DFT results

At the r2SCAN+SOC level, rhombohedral VO [R-3m] shows a V/N of 8.7 Å³ per atom. Measurements on VO (Fm-3m) find a volume of 8.74 Å³/atom (diffraction).

At the PET-MAD-S 1.6 (machine-learned potential) level, rhombohedral Al5P2AsSb2 [R3m] shows a V/N of 24.4 Å³ per atom.